Rb2HgGeSe4 in I-42m by r2SCAN meta-GGA → cell volume per atom 30.2 Å3/atom
La₂O in Cmc2₁ by r2SCAN meta-GGA → cell volume per atom 26.0 Å3/atom
wurtzite BeO, under uniaxial strain of +2% in the [112̄0] direction by DFT (PBEsol) → cell volume per atom 7.0 Å3/atom; vs lab value: unstrained BeO (P63mc): volume 6.90 Å³/atom (diffraction)
Ti₂PbBaO₆ in Pmm2 by r2SCAN meta-GGA → cell volume per atom 12.9 Å3/atom
Sn₂PbZnP₃Sb in P1 by GAM → cell volume per atom 29.2 Å3/atom
V2AlC in R-3m by AM05 → cell volume per atom 11.9 Å3/atom
ordered Mg₀.₅Hg₀.₅SnAs₁.₅P₀.₅ in P1, biaxially strained by +2.25% in the (001) plane by PBEsol0+SOC → cell volume per atom 26.8 Å3/atom
Zn₂PCl₂ in C2/m by DFT (PBEsol) → cell volume per atom 20.3 Å3/atom